Calculated properties

Task: estimate the PBEsol+U result for TiNH (F-43m, No. 216) (on the lattice of ZrNH) (remark: without LO-TO splitting).
Answer: highest Γ-point phonon frequency 846 1/cm

Q: What does SG4 give for InIr3 (Pm-3m, No. 221) (remark: without LO-TO splitting)?
A: The highest Γ-point phonon frequency is 208 1/cm.

As measured, unstrained CN (Pbca) has a highest zone-centre phonon of 2340 cm⁻¹ (20 K, Raman spectroscopy).
Q: What does HISS give for CN (Pnnm) (-1.5% biaxial strain in the (010) plane) (remark: without LO-TO splitting)?
A: The highest Γ-point phonon frequency is 1513 1/cm.

Q: What does PET-OMat-S (machine-learned potential) give for PbCdSSe (P3m1) (remark: without LO-TO splitting)?
A: The highest Γ-point phonon frequency is 272 1/cm.